Computed values

Task: estimate the DFT (PBEsol) result for tetragonal TaP (I4$_{1}$md, no. 109) (-1.6% uniaxial strain along [100]).
Answer: strain-induced change in total energy 3.356 meV per atom and σ$_{uniaxial}$ (tensile > 0) -4.408 GPa

Task: estimate the DFT (PBE) result for hexagonal NiPtAl$_{6}$ (P$\bar{6}$m2, no. 187).
Answer: mass density 5.581 g cm⁻³, ⟨d$_{NN}$⟩ 2.484 Å, unit cell dimension a 4.315 Å, length of lattice vector c 7.670 Å and average of the 11 shortest interatomic distances from the Pt site 2.705 Å

Task: estimate the DFT (PBEsol) result for cubic ordered In$_{0.25}$Ga$_{0.75}$As (P$\bar{4}$3m, no. 215) (-2.4% biaxial strain in the (001) plane).
Answer: average in-plane normal stress (+ tensile, − compressive) -2.659 GPa

Q: What does DFT (PBEsol) give for orthorhombic Nb$_{3}$V$_{2}$N$_{5}$ (Amm2, no. 38) (+1% biaxial strain in the (100) plane)?
A: The longest Nb bond length in the first coordination shell is 2.196 Å and the out-of-plane strain normal to (100) is -0.319 %.

Q: What does rev-vdW-DF2 give for tetragonal ScNbO$_{4}$ (P$\bar{4}$m2, no. 115) (at 8 GPa)?
A: The calculated E$_{gap}$ is 1.71 eV.
In the lab, ScNbO4 (monoclinic wolframite-type, P2/c) at ambient pressure shows a band gap of 4.8 eV (powder, UV-vis diffuse reflectance).

Q: What does GLLB-SC give for monoclinic WSSe (Cm, no. 8)?
A: The directional harmonic mean hole mass ⟨1/m$_{h}$*⟩⁻¹ is 0.766 m₀.

Q: What does HSE06@PBE give for trigonal ordered Ga$_{0.5}$Al$_{0.5}$N (P3m1, no. 156) (+2% uniaxial strain along [1-100], other dimensions held)?
A: The calculated direct gap E$_{g}$,dir is 3.684 eV.

Q: What does DFT (r2SCAN) give for rocksalt YN (Fm$\bar{3}$m, no. 225)?
A: The atomic volume is 14.7 A^3/atom.
Measurements on it find a volume of 14.65 Å³/atom (diffraction).

Q: What does PW91 give for OsSbSe (P21/c) (+2.4% biaxial strain in the (001) plane, other dimensions held) (remark: doubtful)?
A: The effective mass of electrons is 0.62 m₀.

Q: What does PBE+D3(BJ) give for tetragonal K$_{2}$SrH$_{2}$Br$_{2}$ (P4/mmm, no. 123) (at 4 GPa)?
A: The atomic volume is 25.6 A^3/atom.

Q: What does DFT (PBEsol) give for trigonal Ga$_{5}$AlN$_{6}$ (P3m1, no. 156) (+1% uniaxial strain along [11-20])?
A: The atomic volume is 11.3 A^3/atom.

Q: What does PBE0@PBE give for orthorhombic CsSrBr$_{3}$ (Pnma, no. 62) (+1% biaxial strain in the (001) plane)?
A: The calculated E$_{gap}$ is 6.36 eV.

Q: What does DFT (PBEsol) give for cubic Cr$_{4}$C$_{3}$N (Pm$\bar{3}$m, no. 221) (remark: not the ground state)?
A: The formation energy is -0.07 eV atom⁻¹.

Task: estimate the DFT (PBEsol) result for monoclinic ordered Ge$_{1.5}$Si$_{1.5}$N$_{4}$ (C2, no. 5).
Answer: minimum first-shell distance around Ge 1.834 Å and longest Ge bond length in the first coordination shell 1.864 Å

Task: estimate the DFT (PBEsol) result for orthorhombic Na$_{6}$CS (Pmmm, no. 47) (at 1.5 GPa).
Answer: longest Na bond length in the first coordination shell 3.077 Å and (V − V$_{0}$)/V$_{0}$ -6.293 %

Task: estimate the DFT (r2SCAN) result for cubic ordered Sc$_{0.75}$Al$_{0.25}$N (Pm$\bar{3}$m, no. 221).
Answer: atomic volume 10.7 A^3/atom